DFT results

Q: What does DFT (PBE) give for Ca1 In1 [Pm-3m, #221] (+2% uniaxial strain along [111])?
A: The volume is 29.4 Å3/atom.

Q: What does PET-OMAD-S (machine-learned potential) give for Nb1 O8 W3 [P2/m, #10]?
A: The arithmetic mean of the Voigt and Reuss shear moduli is 124.9 GPa and the modulus of elasticity (Hill average) is 325.3 GPa.

Q: What does PET-OMat-S (machine-learned potential) give for fcc metallic lead?
A: The volume is 32.5 Å3/atom.
In experiments on Pb (Fm-3m), the volume is 30.32 Å³/atom (diffraction).

Task: estimate the DFT (PBE) result for osmium trioxide (OsO3) [Pm-3m, #221].
Answer: unit cell dimension a 3.775 Å, ρ 7.355 g/cm^3 and average nearest-neighbor distance 1.887 Å

Task: estimate the HSE06 hybrid DFT result for Gd2O2Se [P-3m1] (+1.5% uniaxial strain along [0001]).
Answer: magnetic moment 2.80 Bohr magnetons per atom

Task: estimate the MACE-MPA-0+D3(BJ) (machine-learned potential) result for Au1 Cu1 In2 O4 [C2/m, #12] (-0.8% uniaxial strain along [100]).
Answer: volume 14.6 Å3/atom

Q: What does DFT-LDA give for F4 H3 K1 [R-3c, #167] (+4.5% uniaxial strain along [1-100]) (remark: doubtful: it relaxed to a cell whose proportions differ from the given one's by over 8%)?
A: The strain energy is 3.246 meV atom⁻¹ and the uniaxial tensile stress (negative in compression) is 2.368 GPa.

Task: estimate the PW91 result for Al2 As1 Sb1 [R3m, #160] (-1.5% biaxial strain in the (0001) plane).
Answer: calculated min. direct gap 0.432 eV